Calculated properties

[r2SCAN+rVV10] K2NiP2 (space group Cmcm, No. 63): calculated band gap = 0.67 eV
[r2SCAN] Ca2Pb3Si3O11 (space group P-6): calculated band gap = 3.57 eV
[r2SCAN] AgGaSeS (space group Cc, No. 9): calculated band gap = 1.20 eV; vs measured: AgGaSeS (alloy, I-42d): band gap = 2.33 eV (nanostructure, UV-vis absorption edge extrapolation)
[HSE06] Cd3Se2S (space group Cc, No. 9): calculated band gap = 1.69 eV
[HSEsol] ZrNbO3N (space group Pca2_1, No. 29): calculated band gap = 3.02 eV
[PBEsol] Ti4Pt3 (space group I4/mmm, No. 139): calculated band gap = 0.00 eV
[DD-r2SCANH] TbInF4 (space group P3m1) (remark: 4f levels left out): calculated band gap = 4.66 eV
[r2SCAN] Cu5S2Cl3 (space group P3m1, No. 156): calculated band gap = 0.00 eV
[DD-RSH-CAM with spin-orbit coupling] CdO2 (cadmium peroxide) (space group P4_2/mnm, No. 136): calculated band gap = 3.91 eV
[r2SCAN+rVV10] ordered Hf0.5Zr0.5Se (space group P-6m2, No. 187): calculated band gap = 0.00 eV
[rev-vdW-DF2] (NO)(SO3F) (space group P1): calculated band gap = 1.89 eV
[r2SCAN] KYHf3CN4 (space group P6_3mc, No. 186): calculated band gap = 0.89 eV
[HSE06] SrLa2Se2S2 (space group Fdd2, No. 43): calculated band gap = 2.70 eV
[r2SCAN] Ni2GaGe (space group Pmm2): calculated band gap = 0.00 eV
[HSE06] LaGaN2 (space group I-42d, No. 122): calculated band gap = 2.97 eV
[HSE06] ScAl3N4 (space group P3m1): calculated band gap = 4.64 eV
[HSE06] Cs2PbCdBr3Cl3 (space group R3, No. 146): calculated band gap = 3.19 eV
[r2SCAN] KAg2SbS4 (space group I-42m): calculated band gap = 0.74 eV
[r2SCANh] CdInGaGeN4 (space group Pc, No. 7): calculated band gap = 1.79 eV
[r2SCANh] Pb4Lu2O7 (space group Iba2): calculated band gap = 3.51 eV
[r2SCAN+U+rVV10] Ni6GeO8 (space group Cmmm, No. 65): calculated band gap = 2.15 eV
[HSEsol] BaIn4Se7 (space group Pc): calculated band gap = 2.10 eV
[HSE06] Ca2Cu2OI5 (space group C2/m, No. 12): calculated band gap = 2.64 eV
[DD-r2SCANH with spin-orbit coupling] Ti3Sn7O20 (space group Cmmm, No. 65): calculated band gap = 4.40 eV